{"formula": "Au3Ag/Au(111) at +2% strain, 300 °C, 100 Pa", "xc": "RPBE", "remark": "counted from water less hydrogen", "O adsorbate energy [eV]": 2.27}
{"formula": "Si: silicon with 2 B, 1 F and 1 H added, and 1 Si removed, in charge state −1, structure 87a6b8", "xc": "r2SCAN", "energy relative to the starting structure [eV]": -1.76}
{"formula": "tetragonal lutetium tantalate (LuTaO4)", "sg": "I41/a", "xc": "r2SCAN", "calculated minimum direct energy gap [eV]": 4.98}
{"formula": "orthorhombic lithium gallium oxide (LiGaO2)", "sg": "Pmc21", "xc": "r2SCAN+rVV10", "ρ_calc [g cm⁻³]": 4.29, "atomization energy per atom [eV/atom]": 4.83, "measured": "LiGaO2 (orthorhombic, class 2mm, Pna21): density = 4.19 g/cm³"}
{"formula": "vacancy-ordered double perovskite cesium hexachlorostannate(IV)", "xc": "r2SCAN+rVV10", "atomic volume [Å³/atom]": 30.2, "measured": "volume = 30.78 Å³/atom (diffraction)"}
{"formula": "1T-Gd2CBr2", "xc": "r2SCAN+rVV10", "E_f [eV/atom]": -1.46}
{"formula": "tetragonal Zr2Pt2GaSb", "sg": "P-4m2", "xc": "r2SCAN", "ρ_calc [g cm⁻³]": 10.21, "E_compound − E_competing phases [meV per atom]": 18, "atomization energy per atom [eV/atom]": 5.81}
{"formula": "monoclinic lanthanum sulfide bromide (LaSBr)", "sg": "P21/c", "case": "(100) facet", "xc": "the study of adsorption in HSE06 (starting from r2SCAN's structures)", "CO adsorption energy (HSE06) [eV]": -0.31}
{"formula": "NaNi3O6", "sg": "C2/m", "xc": "r2SCAN+U", "atomic volume [Å³/atom]": 11.5}
{"formula": "(101) orthorhombic MgPtSi surface", "sg": "Pnma", "xc": "learned potential, on a structure that it relaxed and DFT didn't", "ΔE_ads of H* (MLFF energy, MLFF-optimised geometry) [eV]": -0.13, "E_ads(CH3) from MLIP relaxation [eV]": 0.35, "hydrogen adsorption energy minus CH3 adsorption energy, relaxed and evaluated with a machine-learning interatomic potential [eV]": -0.49}
{"formula": "(001) tetragonal CsZrRh5As2 surface", "sg": "P4/mmm", "xc": "PBE", "vacuum work function [eV]": 1.23}
{"formula": "cubic ordered Sr0.5Ca0.5Al2", "sg": "F-43m", "case": "H interstitial defect", "xc": "r2SCAN", "H binding energy (one added atom) [eV]": -0.03, "volume occupied by a single inserted H atom [Å3]": 3.1, "total magnetic moment of the cell with one extra H atom relative to the pristine cell [μ_B]": 0.00}
{"formula": "H–Si–Si–Cl surface dimer under +1% strain", "xc": "r2SCAN ΔSCF with a full core hole", "ΔBE(Si 2p, left atom) [eV]": 0.16}
{"formula": "hexagonal Ni2In", "case": "compare: mixture", "xc": "PBEsol", "V_0 (PBEsol) [Å³/atom]": 13.44, "E_f (PBEsol) [eV/atom]": -0.043, "measured": "volume = 13.56 Å³/atom (diffraction)"}
{"formula": "SrPt", "sg": "Cmcm", "xc": "PBE", "ρ_calc [g cm⁻³]": 8.68, "atomization energy per atom [eV/atom]": 4.36, "D(E_F) [per eV per atom]": 0.19}
{"formula": "trigonal NaGaP2S6", "sg": "P312", "xc": "HSE06", "calculated minimum direct energy gap [eV]": 2.94}
{"formula": "Sr2Pd6Sb", "sg": "C2/m", "case": "(001) surface", "xc": "r2SCAN", "vacuum work function [eV]": 3.39}
{"formula": "Ca2HgBr6", "sg": "C2/m", "xc": "rev-vdW-DF2", "net magnetic moment μ [μB per atom]": 0.00}
{"formula": "orthorhombic Zn4SiPo6", "sg": "C222", "xc": "HSE06", "calculated E_gap [eV]": 0.80}
{"formula": "CuAl5S8", "sg": "F-43m", "xc": "r2SCAN+rVV10", "ρ_calc [g cm⁻³]": 3.09, "E_compound − E_competing phases [meV per atom]": -18, "atomization energy per atom [eV/atom]": 4.58, "measured": "Cu0.5Al2.5S4 (alloy, spinel, Fd-3m): density = 3.06 g/cm³ (X-ray density)"}
{"formula": "Rb2CdO2", "sg": "Pbcn", "xc": "r2SCAN", "net magnetic moment μ [μB per atom]": 0.00}
{"formula": "GaAs, doped with 10^17 cm⁻³ Be, grown at 650 °C with anion share 0.4 and 10^−1 bar of hydrogen, annealed at 550 °C", "xc": "HSE (33% exact exchange) defect energies in mass action", "log₁₀(p/cm⁻³)": 16.98, "chemical potential excess over saturation [eV]": -0.882}
{"formula": "orthorhombic potassium dihydrogen vanadate (KVO2(OH)2)", "sg": "Fdd2", "xc": "B3LYP", "atomic volume [Å³/atom]": 14.3}
{"formula": "Li2Zn3S4", "sg": "P-4m2", "xc": "HSE06", "calculated minimum direct energy gap [eV]": 3.62}